Simulation summary

3R-WS2 [R3m], sheet, 1 layer by LDA -> ionization potential 5.9 eV; vs lab value: WS2 (R3m): ionisation energy = 5.74 eV (film, 1 layer)
InAs, (110) film, about 9 Å thick, with N for the outermost As by PBE+D3(BJ) -> ionization potential 4.8 eV